Simulation summary

When Li3Sb (P63/mmc) is calculated with HSE06@PBE, the calculated electronic band gap is 0.85 eV. Experimentally, it has a band gap of 1.0 eV (hexagonal, n-type).
We ran SevenNet-0+D3(BJ) (machine-learned potential) on a neutral Li interstitial in SbSI (Pnma) (24-atom cell, from the pure elements) and found that its formation energy is -1.70 eV.
We ran HSE06@PBE on neutral zinc on the magnesium site (site 2 of 2) in ordered Mg<sub>0.4</sub>Zn<sub>0.6</sub>O (R3m) (calculated in a cell of 30 atoms) and found that its calculated widest band gap in the vicinity of the Fermi level is 2.869 eV and its calculated occupied-unoccupied gap is 2.869 eV. In experiments on Mg0.4Zn0.6O (alloy, wurtzite, P63mc), the optical gap is 4.35 eV (film, 298 K, direct-gap plot, excitonic edge, barrier layer, optical transmittance).
When a neutral Ba vacancy in Ba2SrTi3O9 (Pm) (30-atom cell) is calculated with DFT-PBEsol, the average outward movement of the atoms coordinating the defect site is 0.043 Å and the maximum host-atom displacement Δr<sub>max</sub> is 0.080 Å.
When chalcopyrite AgAlSe<sub>2</sub> (I-42d) is calculated with DFT-r2SCAN, the atomic volume is 24.6 Å³/atom. Experiment gives it a volume of 23.83 Å³/atom (diffraction).
When a neutral vacancy on the silicon sublattice (site 1 of 5) in ordered WGe<sub>0.25</sub>Si<sub>1.75</sub> (Amm2) (calculated in a cell of 24 atoms) is calculated with DFT-r2SCAN, the D(E) averaged from about 0.4 eV below to about 0.4 eV above E<sub>F</sub> is 0.319 states/eV per atom.
We ran DFT-r2SCAN on Co substituting for Cr in CrF3 (R-3c) (1 in 8) and found that its cell length a is 4.902 Å, its unit-cell parameter c is 13.29 Å, its doped-site bond distance d<sub>avg</sub>, averaged over the 6 nearest neighbours is 1.935 Å and its relative change in volume per atom is 0.179 %.
When the (001) facet of NaCl-type ScP (10.6 Å slab) is calculated with DFT-PBE, the D(E) averaged from about 0.2 eV below to about 0.2 eV above E<sub>F</sub> is 0.119 states/eV per atom.
We ran DFT-PBE on a neutral vacancy on the oxygen sublattice (site 8 of 8) in ordered Mg<sub>0.5</sub>Zn<sub>0.5</sub>O (Cm) (calculated in a cell of 32 atoms) and found that its average outward movement of the atoms coordinating the defect site is -0.133 Å and its maximum host-atom displacement Δr<sub>max</sub> is 0.263 Å.
When a neutral vacancy on the oxygen sublattice (site 2 of 2) in MnCr<sub>2</sub>O<sub>4</sub> (I4<sub>1</sub>md) (28-atom supercell, referenced to the pure elements) is calculated with DFT-PBEsol, the formation energy is 4.77 eV.
When the (110) facet of fcc Co (8.6 Å slab) is calculated with DFT-PBE, the E<sub>vac</sub> − E<sub>F</sub> is 4.47 eV. Measurements on Co (fcc, Fm-3m) find a work function of 5 eV.
We ran DFT-PBEsol on the (001) facet of low cristobalite (SiO<sub>2</sub>) (7.0 Å slab) and found that its ionization potential (IP) is 8.07 eV. Measurements on SiO2 (amorphous) find an ionisation energy of 9.4 eV.